Simulation summary

Crystal & Space group & Case & Theory & Remark & Result & experimental value \\
\hline
tetragonal Mn2FeSi & I4/mmm & aluminum substitutional on silicon (Al_Si), substituted fraction x = 1/8 & DFT-PBEsol & doubtful & substitution energy E_sub 0.87 eV & - \\
tetragonal In4PAsSb2 & I-42m & magnesium substitutional on indium (Mg_In), substituted fraction x = 1/16 & AM05 & - & theoretical energy gap between occupied and unoccupied states 0.000 eV & - \\
TiIrO4 & Pmn21 & neutral Ir vacancy, 48-atom cell, from the pure elements & r2SCAN+D3(BJ)-ATM & - & defect formation energy 3.39 eV & - \\
orthorhombic Sr5Cu3 & Fmmm & manganese substitutional on copper (Mn_Cu) (8-fold site), substituted fraction x = 1/12 & DFT-r2SCAN & - & substitution energy E_sub 0.47 eV & - \\
Ca5Zn4Ge & - & film with its surfaces parallel to the (110) planes, film thickness ~10 Å, plane indexed on the ordered lattice, Mg replacing the outermost Ca atoms & DFT-r2SCAN & - & work function 3.72 eV & - \\
tetragonal HfRhCoIn & I-4m2 & copper substitutional on rhodium (Cu_Rh), substituted fraction x = 1/8 & DFT-PBEsol & - & a 4.446 Å; unit-cell edge length c 6.307 Å; average nearest-neighbor distance at the 8-coordinate dopant site 2.701 Å; ΔV_atom/V_atom -0.404 % & - \\
BaSrPtO3 & C2/m & (100) surface, 12.9 Å film & AM05 & doubtful: it includes the strain energy of another functional's geometry & γ_surf 0.57 J/m2 & - \\
orthorhombic Ti15In6Bi2As & Fmmm & - & DFT-PBEsol & - & average DOS within approximately ±0.4 eV of the Fermi level 0.916 states/eV per atom; Hill-averaged shear modulus G_H 57.03 GPa; aggregate Young's modulus Y (VRH) 146.9 GPa; frequency of the highest optical mode at Γ in the computed cell 265.9 cm⁻¹; mixing energy relative to Ti5In2Bi and Ti5In2As in the I4/mmm structure 7.171 meV per atom; Poisson's ratio (Hill) 0.288 & - \\
BaCu2Al & - & film with its surfaces parallel to the (10-10) planes, ~7 Å thick, indexed on the ordered crystal's axes & DFT (LDA) & - & work function 3.45 eV & - \\
Ni5Si2 & P2/m & Pt substituting for Ni (11-fold site), 1 in 20 & DFT-HSE06 & - & substitution energy E_sub -0.39 eV & - \\
trigonal Fe2Rh3Cu(10-10) slab & P-3m1 & 3.6 Å thick film & DFT-HSE06 & - & net spin moment 1.73 μ_B/atom & - \\
Sc2Rh4ZnGa & P4/mmm & neutral Ga vacancy, 32-atom cell & BEEF-vdW & - & average DOS within approximately ±0.4 eV of the Fermi level 0.434 states/eV per atom & - \\
tetragonal VW2(001) slab & I4/mmm & 13.9 Å thick film & DFT (LDA) & - & work function 3.86 eV & - \\
smirnite (Bi2TeO5) & - & gallium substitutional on tellurium (Ga_Te), substituted fraction x = 1/4 & N12-SX & - & theoretical largest E_g near the Fermi energy 2.679 eV; theoretical energy gap between occupied and unoccupied states 0.891 eV; total magnetization of the cell 1 μB; largest single-site spin moment (m_max) 0.209 μB & undoped Bi2TeO5 (Aem2): band gap 3.21 eV \\
rhombohedral HfTiV2N4(11-20) slab & R3m & 7.5 Å thick film & r2SCAN+SOC & - & work function 3.34 eV & - \\
Zr2Co & I4/mcm & - & vdW-DF3-opt1 & - & average DOS within approximately ±0.4 eV of the Fermi level 1.140 states/eV per atom & - \\